- Pb2SSe [P4/nmm, No. 129]: r2SCAN+rVV10 calculated E_gap 0.53 eV [experiment: PbS0.5Se0.5 (alloy, Fm-3m): band gap = 0.33 eV (300 K)]
- Ti5SnN6 [C2/m]: PET-OMat-S (machine-learned potential) (remark: without LO-TO splitting) highest Γ-point phonon frequency 615 cm⁻¹
- LaInSb [I41md], at 1 GPa: r2SCAN meta-GGA DOS within ~0.2 eV of EF 0.362 states/eV per atom
- Sn2Ge3S2Te3 [Cm, No. 8], -1.6% uniaxial strain along [010]: DFT-LDA calculated direct band gap 0.321 eV
- face-centered cubic thorium, started as fcc: r2SCAN+rVV10 DOS within ~0.2 eV of EF 1.220 states/eV per atom, average electron speed at the Fermi level 6.762 10⁵ m/s
- Ti2PtS2Se4 [P3m1], on the lattice of Sn2PtS2Se4: DFT-LDA (remark: doubtful) DOS within ~0.2 eV of EF 0.270 states/eV per atom
- HgCd4S5 [R3m]: PET-OMat-S (machine-learned potential) second-order elastic constant C44 15.13 GPa, Poisson's ratio (Hill) 0.351, vL (polycrystal) 3.845 km s⁻¹, S-wave velocity of the polycrystalline material 1.840 km s⁻¹, ΘD (elastic) 207.1 K
- Si3CGe2 [P3m1], +0.75% biaxial strain in the (0001) plane: GFN1-xTB (tight binding) average volume per atom 19.1 A^3/atom
- MgCd5Se3Te3 [P3m1, No. 156]: GGA-PBEsol average volume per atom 31.0 A^3/atom
- GeSiN2O [Cc]: DFT-LDA (remark: doubtful: it includes the strain energy of another functional's geometry) E_f -1.43 eV per atom
- W5Nb [Cmmm, No. 65]: MACE-MPA-0 (machine-learned potential) E_f -0.04 eV per atom
- A15 trivanadium silicide [Pm-3n, No. 223], +3% biaxial strain in the (001) plane: DFT-LDA average volume per atom 12.6 A^3/atom [experiment: unstrained V3Si (Pm-3n): volume = 13.15 Å³/atom (diffraction)]
- Ni2GaBi [Pmc2_1, No. 26], +1.2% uniaxial strain along [001]: PET-MAD-S 1.6 (machine-learned potential) average volume per atom 16.4 A^3/atom
- indium(II) sulfide [Pnnm, No. 58], +4.5% shear strain between [100] and [001]: MACE-MPA-0 (machine-learned potential) (remark: doubtful: it relaxed to a cell whose proportions differ from the given one's by over 8%) strain energy 1.917 meV/atom, shearing stress (τ) 0.552 GPa
- InGaN2 [P3m1]: DFT-LDA (remark: without LO-TO splitting) highest Γ-point phonon frequency 663 cm⁻¹
- GeZrO3 [Amm2, No. 38], on the lattice of GeSnO3: r2SCAN meta-GGA calculated direct band gap 3.311 eV